1. Ba₂SrIn₂As₄ (C2/m, No. 12), +2.4% biaxial strain in the (001) plane, other dimensions held: DFT-HSE06 calculated minimum direct band gap 0.720 eV, ΔE vs. the undeformed cell 9.835 meV/atom, average in-plane stress (tensile positive) 2.111 GPa
2. Pb₂HgSnS₄ (R3̄m, No. 166): DFT-HSE06 calculated minimum direct band gap 0.735 eV
3. Ba4Ta2O9 (P63/m), -1.2% uniaxial strain along [1-100]: DFT (LDA) calculated minimum direct band gap 3.889 eV
4. As₄N₆O (Pnnm, No. 58): DFT-r2SCAN calculated minimum direct band gap 2.963 eV
5. Mg₂ZrPbO₆ (R3, No. 146), on the lattice of Mg2ZrSnO6: HLE17 calculated minimum direct band gap 2.889 eV
6. low cristobalite (silicon(IV) oxide), +2.25% shear strain between [001] and [100]: DFT-PBEsol calculated minimum direct band gap 5.616 eV [experiment: unstrained SiO2 (P42/mnm): optical gap = 8.75 eV (single crystal, 290 K, optical absorption threshold)]
7. Pb2ZrTiO6 (P4/mmm): TASK calculated minimum direct band gap 2.602 eV
8. BST 50/50 (BaSrTi₂O₆) (P4/mmm, No. 123), +1.6% biaxial strain in the (001) plane: DFT-HSE06 calculated minimum direct band gap 3.398 eV [experiment: BaSrTi2O6 (alloy, Pm-3m): smallest direct gap = 3.96 eV (film, optical transmittance)]